First-principles data

HSE06 gives GdInS2 in R-3m a largest spin moment on one atom of 6.866 μB. DSH predicts that As2CdLaLi in P3m1 has a calculated smallest direct gap of 1.619 eV. PET-OMat-S (machine-learned potential) gives ordered Ta2.5Nb1.5N3 in C2/m a bulk modulus of 286 GPa. r2SCAN predicts that Al6As7B in R3m ((0001) biaxial strain, ε = +1.5%) has a volume of 22 Å³/atom. MACE-MPA-0 (machine-learned potential) predicts that ordered Sc2Te0.75Se2.25 in C2 has a volume of 26 Å³/atom. HSE06 predicts that Br6MgSbTl in P312 (P = 1 GPa) has a volume of 34 Å³/atom. r2SCAN predicts that CO2 in P42/mnm (P = 2 GPa) has a calculated band gap of 7.2 eV. HSE06+BSE gives CH3SiNO in Pnma ((001) plane strained biaxially by +2%, remaining dimensions unchanged) a binding energy of the lowest direct exciton of 3.050 eV, an energy of the lowest bright exciton of 6.091 eV and a refractive index at 589 nm with excitons of 1.654. MACE-MPA-0 (machine-learned potential) gives AlO3Sc in P63/mmc (remark: doubtful: the cell is unstable against strain in DFT) an elastic constant C11 of 208.6 GPa, an elastic constant C12 of 253.1 GPa, an elastic constant C13 of 58.77 GPa, an elastic constant C33 of 286.8 GPa and an elastic constant C44 of 70.23 GPa. PET-MAD-S 1.6+D3(BJ) (machine-learned potential) predicts that WMoAs2Br2 in P3m1 (+2% biaxial strain in the (0001) plane) has an energy relative to the unstrained cell of 9.402 meV/atom and a mean in-plane stress, positive in tension of 3.575 GPa. SevenNet-0 (machine-learned potential) gives As5Ga5In2Sb2 in R3m an elastic constant C44 of 17.70 GPa, a Poisson's ratio (Hill average) of 0.317, a Vickers hardness (empirical estimate) of 2.960 GPa, a longitudinal speed of sound in a polycrystal of 3.744 km/s, a transverse speed of sound in a polycrystal of 1.939 km/s and an elastic Debye temperature of 214.8 K. HSE12s predicts that VPt2S6 in P-3m1 (at 4 GPa) has a magnetic moment of 0.1 μB/atom. PBEsol gives CoN2 in Pnnm a calculated band gap of 0.0 eV. HSE06 gives Ga2O8P2Sn in P-3 (in the unit cell of In2P2SnO8) a calculated smallest direct gap of 5.095 eV. GFN1-xTB (tight binding) gives TiPt8 in I4/mmm a volume of 17 Å³/atom. As measured, TiPt8 (I4/mmm) has a volume of 14.96 Å³/atom (diffraction). r2SCAN+D3(BJ) predicts that C2H8FN4O4P in Cc (remark: without LO-TO splitting) has a highest zone-center phonon of 3599 cm-1. rev-vdW-DF2 gives C6H6AlIO2 in P-1 (P = 1 GPa) (remark: doubtful) an electron effective mass of 4.45 m_e. PBE0 gives Cs2NaSbF6 in Fm-3m a calculated band gap of 6.2 eV. HSE06 predicts that Cd2SbZr in I-4m2 has a density of states within about 0.2 eV of the Fermi level of 0.369 states/eV per atom and a mean Fermi velocity of 5.379 10⁵ m/s. r2SCAN predicts that MgPd5Ga2 in I4/mmm has a formation energy of -0.6 eV/atom. LDA gives Mg2CdZnS4 in P3m1 (+2.4% biaxial strain in the (0001) plane, other dimensions held) an electron effective mass of 0.19 m_e. SCAN+rVV10 predicts that Co6Ge2Sc3U in P3m1 ((0001) plane strained biaxially by +3%, remaining dimensions unchanged) has a density of states within about 0.4 eV of the Fermi level of 0.957 states/eV per atom. PBEsol predicts that Li4BaAs2 in R-3m has a formation energy of -0.9 eV/atom. WC predicts that CoCuS2Y4 in Amm2 ((001) biaxial strain, ε = +1.5%) has a density of states within about 0.2 eV of the Fermi level of 0.614 states/eV per atom, an energy relative to the unstrained cell of 5.495 meV/atom and a mean in-plane stress, positive in tension of 2.722 GPa.